rock-salt ZrC
functional: PET-OMat (a learned potential that was trained on PBE), at its own relaxed structure and not DFT's
volume per atom: 13 A^3/atom
lab value: volume 12.98 Å³/atom (298 K, diffraction)

211 MAX phase V2AlC
functional: revPBE
volume per atom: 12 A^3/atom